DFT results

r2SCAN+rVV10 gives wurtzite-derived Mg₂SbN₃ an atomic volume of 13 Å³/atom.
hybrid DFT (HSE06) gives NaHTeO3 in P-1 a theoretical VBM–CBM gap of 4.4 eV.
a learned potential, which relaxed it where DFT didn't gives cubic KPdBi in #198 a MLIP-relaxed volume of 31.46 Å³/atom, a formation energy after relaxation with a machine-learned potential only of -0.272 eV per atom and an energy above the convex hull after relaxation with a machine-learned potential alone of 130 meV per atom.
DFT (r2SCAN) gives monoclinic Na₃IrH₆ in #14 a formation energy per atom of -0.4 eV per atom.
DFT (r2SCAN) gives orthorhombic Li₂Tl₂SiS₄ in #21 a formation energy per atom of -0.9 eV per atom.
r2SCAN+rVV10 gives MoO3·H2O in P21/c (window: 120 400) a highest Γ-point phonon frequency without LO–TO splitting of 3549 cm^-1.
DFT (r2SCAN) gives orthorhombic TlAuO₃ in #62 an atomic volume of 15 Å³/atom.
r2SCAN+rVV10 gives tetragonal Th₂Sb₂TeSe in #99 an atomic volume of 28 Å³/atom.
DFT (PBE) gives rhombohedral Tc₄Fe₂AlGe in #166 a formation energy per atom of -0.1 eV per atom.
r2SCAN+rVV10 predicts that Sc7Ru6Cl2 in I4/mmm has a transport spin polarization (negative if minority spins dominate) of 0.0 %, a root-mean-square Fermi speed ⟨v_F²⟩^(1/2) of 5.03 10⁵ m/s, a ρλ of 15.9 10⁻¹⁶ Ω m², a ρ_0λ along the optimal transport axis of 10.6 10⁻¹⁶ Ω m², a free-carrier plasma frequency along the direction where it is highest of 5.25 eV and a ħω_p,max − ħω_p,min of 4.83 eV.
DFT (LDA) gives tetragonal LiGe in #123 (compare: structure) a V_0 (LDA) of 14.67 Å³/atom and a formation energy in the local density approximation of -0.334 eV per atom. Measurements on LiGe (I41/a) find a volume of 17.23 Å³/atom (293 K, diffraction).
r2SCAN+rVV10 predicts that monoclinic GaB₂F₇ in #5 has a volumetric mass density of 2.70 g/cc, an energy relative to competing phases of 27 meV per atom and an energy of cohesion of 4.96 eV per atom.
r2SCAN+U gives rhombohedral TlNiO₃ (thallium nickelate) in #146 a theoretical VBM–CBM gap of 0.2 eV.
r2SCAN+rVV10 gives monoclinic Ge(NH₂)₂ in #4 a formation energy per atom of -0.2 eV per atom.
DFT (r2SCAN) predicts that orthorhombic BiOF (bismuth oxyfluoride) in #57 has a theoretical VBM–CBM gap of 3.7 eV. When BiOF (P4/nmm) is measured, the band gap is 3.4 eV.
DFT (r2SCAN) gives hexagonal Li₂PdNbO₂ in #187 a theoretical VBM–CBM gap of 0.0 eV.
DFT (r2SCAN) predicts that Ag2SrSiSe4 in I222 has an electron band mass of 0.23 m_e.
G0W0 from r2SCAN gives orthorhombic Li₄TiO₄ (lithium orthotitanate) in #63 (gap: G0W0) a minimum vertical gap from one-shot GW before the excitonic correction of 7.86 eV.
DFT (r2SCAN) predicts that MgCu4Sn-type LaMgNi₄ has a formation energy per atom of -0.2 eV per atom.
a learned potential, harmonic, on a structure that the potential relaxed and DFT didn't predicts that tetragonal Mo₂Tc₃Au₃Zn₄ in #123 has a minimum optical mode frequency at Γ from a machine-learning force field (MLFF, imaginary modes negative) of 43 cm^-1, a highest Γ-point phonon frequency without LO-TO splitting (machine-learning potential) of 260 cm^-1, a lowest phonon frequency at cell-doubling wavevectors from a machine-learning potential (negative if imaginary) of 10 cm^-1, a most negative phonon frequency (MLIP, 0 if no imaginary modes) of 0 cm^-1, a phonon ω_max (MLIP) of 280 cm^-1 and a first moment of the normalised phonon DOS from a machine-learned potential of 146 cm^-1.
HSE06+D3 gives orthorhombic GaAlSnSb₂ in #62 a theoretical lowest direct bandgap of 1.08 eV, a volumetric mass density of 5.26 g/cc and an energy relative to competing phases of 25 meV per atom.
r2SCAN+rVV10 predicts that tetragonal ThSbAs in #129 has a formation energy per atom of -1.2 eV per atom.
DFT (r2SCAN) gives tetragonal Na₂SrTa₂O₇ in #139 a separation ΔE between the top valence band and the next lower band at the hole band edge of 0.08 eV, a smallest splitting between the lowest and next conduction bands near the conduction band minimum of 0.09 eV and a smallest energy separation to the next band among states near the valence band maximum of 0.00 eV.
DFT (r2SCAN) gives hexagonal Ca₂Mg₃Cd in #194 a net magnetic moment μ of 0.0 μB per atom.